crystal	space group	method	mean atomic volume [A^3/atom]	measured
monoclinic Ag2Ba5	C2/c	DFT-r2SCAN	48.1	-
alpha-gallium(III) phosphate	-	r2SCAN+rVV10	12.5	volume = 12.60 Å³/atom (173 K, diffraction)
monoclinic Ti5ScZn3Li3O16	P21	DFT-HSE06	10.6	-
tetragonal Sr2SiO3Cl2	I4/m	DFT-r2SCAN	18.7	-
orthorhombic Al3Sc2	Fdd2	DFT-r2SCAN	19.2	-
tetragonal SnZrDy	P4/nmm	DFT-r2SCAN	26.1	-
rhombohedral Pb2CdAs2	R-3m	r2SCAN+rVV10	26.4	-
orthorhombic Ca(N3)2 (calcium diazide)	Fddd	B3LYP	13.8	-
HfZr2O	Pnna	r2SCAN+rVV10	17.6	-
tetragonal La4ON2	I4/mmm	DFT-r2SCAN	20.6	-
orthorhombic GaCuSeS	I212121	DFT-HSE06	20.5	-
tetragonal CuTa3	P4/mmm	DFT-r2SCAN	16.5	-
Tm2RuSn2	C2/m	r2SCAN+rVV10	23.0	-
tetragonal ZnHg3Se4	I-42m	r2SCAN+rVV10	27.2	-
rhombohedral CaSiO3 (monocalcium silicate)	R-3m	DFT-HSE06	9.9	CaSiO3 (P-1): volume = 13.26 Å³/atom (diffraction)
CaZrGe2O7	C2	DFT-r2SCAN	13.4	-